| crystal | symmetry | system | method | remark | result | experiment |
|---|---|---|---|---|---|---|
| Li-Au-Sn compound LiAuSn2 | P-3m1 | uniaxially strained by -0.5% along [0001] | CHGNet 0.3.0 (machine-learned potential) | - | atomic volume 23.7 Å^3/atom | - |
| GeSc2S2Te2 | - | two-dimensional crystal | HSE06 | doubtful | vacuum work function 5.17 eV | - |
| MnP-type IrSi | - | - | PBEsol | - | theoretical bandgap energy 0.00 eV | - |
| manganese antimonide MnSb | P6_3/mmc | relaxed from P63/mmc | SevenNet-l3i5 (machine-learned potential) | - | atomic volume 20.4 Å^3/atom | volume 21.26 Å³/atom (diffraction) |